compound, space group, system, functional, remark, result, measured
alpha-tungsten trioxide, P4/nmm, -, evGW0 from r2SCAN, -, minimum vertical QP gap in eigenvalue-only self-consistent GW with fixed W (evGW0) 1.86 eV, "WO3 (P21/c): smallest direct gap 3.5 eV (direct optical gap, photoelectrochemical)"
cubic MgPd6In, Fm-3m, -, r²SCAN, -, theoretical density 10.34 g cm⁻³; formation energy with respect to competing phases 18 meV per atom; E_coh per atom 4.06 eV/atom; electronic density of states at the Fermi level N(EF) 0.88 per eV per atom, -
triclinic Li2Sr3Bi4O12, P1, NSP calculation, r²SCAN, -, V/N 14.5 Å3/atom, -
triclinic Mg8Hg3BeSe12, P1, -, HSEsol, -, calculated E_gap with SO coupling 2.31 eV; theoretical density 4.75 g cm⁻³; formation energy with respect to competing phases 40 meV per atom, -
tetragonal ordered Mg0.5Zn0.5Se, P-4m2, (112) facet, r²SCAN, -, r2SCAN energy change on adsorption of H2 without dissociation -0.12 eV, -
trigonal Ti3MoIr2, P-3m1, (10-12) facet, r²SCAN, -, surface energy σ 3.11 J m⁻², -
nickeline (NiAs), P63/mmc, "(11-24) surface, no spin", PBEsol, -, workfunction 4.93 eV, -
UHfN2, R-3m, -, r²SCAN, -, shear modulus G 147 GPa; tensile modulus 364 GPa, -
triclinic Ag8Pd(BC4N4)7(CN)4, P1, -, r²SCAN, the magnetic order is undecided, "largest local moment 0.32 μ_B; saturation magnetization 0.01 T; lowest energy among non-FM spin configurations, referenced to FM 0.0 meV per magnetic atom", -
Tm9Fe10Ge10, Immm, -, r²SCAN, 4f moments left out, "largest local moment 2.78 μ_B; saturation magnetization 0.00 T; modulus of the electron spin polarization P(EF) 0.00 %; lowest energy among non-FM spin configurations, referenced to FM -59 meV per magnetic atom", -
CaMg7Ga16Te16Se16, C2, -, HSEsol, -, V/N 28.4 Å3/atom, -
rhombohedral Y4Te2Se, R-3m, (0001) facet, r²SCAN, -, surface energy σ 0.85 J m⁻², -
rhombohedral La2MgNiO6, R-3, -, r2SCAN+rVV10, -, calculated band gap Eg 1.67 eV, -
cubic Pa3Sb4, I-43d, -, r2SCAN+rVV10, -, formation energy per atom -0.65 eV/atom, -
orthorhombic BaSi2, Pnma, -, r²SCAN, -, V/N 29.5 Å3/atom, volume 29.03 Å³/atom (diffraction)
hexagonal Er3CuSnS7, P63, -, r2SCAN+rVV10, 4f moments left out, net magnetization 0.00 μB/atom, -
rhombohedral BiAsSe3, R3m, -, HSE06+D3, -, formation energy per atom -0.22 eV/atom, -
monoclinic Ag2ZnGeTe2S2, C2, -, HSE06, -, V/N 25.9 Å3/atom, -
monoclinic Ca2GaSnN, P21/m, (012) facet, r2SCAN+rVV10, -, E_vac − E_VBM 3.52 eV, -
tetragonal VFe4Co, P4/mmm, (110) facet, r²SCAN, -, surface energy σ 2.57 J m⁻², -
rhombohedral Sr24TaNb15O64, R3m, -, HSE06, -, calculated E_gap with SO coupling 5.82 eV, -
rhombohedral calcium orthotellurate, R-3, -, r²SCAN, -, net magnetization 0.00 μB/atom, -
orthorhombic PbTeSe3, Pnma, "V_Se^0, Se-rich limit", r2SCAN+rVV10, -, E_form 0.78 eV, -
orthorhombic V20GaSi4C7, Cmm2, (221) facet, r²SCAN, -, surface energy σ 2.75 J m⁻², -
tetragonal Si2BP, I-42d, -, r²SCAN, -, theoretical density 2.68 g cm⁻³; formation energy with respect to competing phases 35 meV per atom, -
tetragonal NdScSb, I4/mmm, (001) facet, r²SCAN, -, meta-GGA (r2SCAN) adsorption energy for *O -1.751 eV, -
tetragonal CoNbO4, I41md, -, r²SCAN, -, V/N 10.2 Å3/atom, CoNbO4 (C2/m): volume 11.76 Å³/atom (diffraction)
monoclinic Pb7Ti12SnO32, Cm, (001) facet, r2SCAN+rVV10, -, surface energy σ 0.25 J m⁻², -
La7Pb3O2, Cmmm, -, r²SCAN, -, theoretical density 8.22 g cm⁻³; formation energy with respect to competing phases 68 meV per atom; E_coh per atom 4.94 eV/atom; electronic density of states at the Fermi level N(EF) 0.72 per eV per atom, -
triclinic RaV4O10, P-1, v_V^0, r2SCAN+U, -, net magnetic moment of the vacancy supercell relative to the pristine supercell -5 μ_B, -
Tl2HfO3, P21/m, -, HSE06, -, calculated band gap Eg 2.04 eV, -
cubic LuRh3C, Pm-3m, -, r2SCAN+rVV10, -, shear modulus G 94 GPa; tensile modulus 249 GPa, -